1. sinoite (disilicon dinitride oxide), biaxially strained by -1% in the (001) plane: DFT-PBE theoretical smallest direct gap 5.482 eV
2. Ga₃As₂Sb [Imm2], biaxially strained by -1% in the (100) plane: DFT-PBEsol theoretical smallest direct gap 0.241 eV
3. Sc2InGaS6 [Cm]: DFT-PBEsol theoretical smallest direct gap 1.681 eV
4. ScCu₃In₂O₆ [C2/m], biaxially strained by +1.2% in the (001) plane: vdW-DF-cx theoretical smallest direct gap 1.216 eV
5. Ge₃SiO₈ [C2/m], under uniaxial strain of +1% in the [001] direction: HSE06@PBE theoretical smallest direct gap 4.263 eV
6. magnesium fluoride [Pa-3]: DFT (r2SCAN) theoretical smallest direct gap 8.000 eV; vs experiment: MgF2 (P42/mnm): band gap 12.2 eV
7. GeSiO4 [P-421m]: DFT (LDA) theoretical smallest direct gap 2.381 eV
8. MgCdS₂ [R-3m], biaxially strained by +1.5% in the (0001) plane: TASK theoretical smallest direct gap 2.966 eV
9. LiCaGaAs₂ [P3m1]: r²SCAN0 theoretical smallest direct gap 1.141 eV
10. BaCu2S2 [I4/mmm]: PBE0 theoretical smallest direct gap 2.145 eV; vs experiment: BaCu2S2 (α, Pnma): band gap 2.3 eV
11. lanthanum lutetium oxide [R-3c]: DFT (r2SCAN) theoretical smallest direct gap 4.417 eV; vs experiment: LaLuO3 (perovskite, Pnma): optical gap 5.6 eV
12. Ca3NAs [Pnma], +1.5% biaxial strain in the (010) plane: mBJ theoretical smallest direct gap 1.648 eV
13. Sr₄CuCoN₄ [C2/m], biaxially strained by +1% in the (001) plane: mBJ theoretical smallest direct gap 0.383 eV
14. MnPS3 [C2/m]: hybrid DFT (HSE06) theoretical smallest direct gap 2.861 eV, largest spin moment on one atom 4.444 μB; vs experiment: band gap 3.0 eV (monoclinic), ordered moment 4.43 μB (monoclinic layered, antiferromagnetic, for Mn, neutron powder diffraction)
15. TiZrS4 [P3m1], -1.5% uniaxial strain along [11-20]: hybrid DFT (HSE06) theoretical smallest direct gap 1.173 eV
16. WMoO₆ [P2₁/m]: DFT (r2SCAN) theoretical smallest direct gap 0.445 eV
17. niobium dioxide [I4₁/a], under uniaxial strain of -0.8% in the [001] direction: LAK theoretical smallest direct gap 1.036 eV
18. GaAlO₃ [R3c]: DFT (r2SCAN) theoretical smallest direct gap 4.771 eV; vs experiment: GaAlO3 (alloy, R-3c): band gap 6.45 eV (film, XPS energy-loss onset)
19. BaNCOCl [P21/m]: DFT-PBEsol theoretical smallest direct gap 5.242 eV
20. delafossite copper tantalum nitride [R-3m], biaxially strained by -1.2% in the (0001) plane: DFT-PBE theoretical smallest direct gap 0.673 eV
21. LaBiAl₂O₆ [R32]: DFT-PBEsol theoretical smallest direct gap 2.680 eV
22. Al₃As₂Sb [P3m1]: WC theoretical smallest direct gap 0.687 eV
23. Ag₂InGaO₄ [P2/m]: r²SCAN+D4 theoretical smallest direct gap 0.875 eV
24. NaLaSn₂O₆ [Fm-3m], pressurized to 5 GPa: DFT-PBE theoretical smallest direct gap 2.149 eV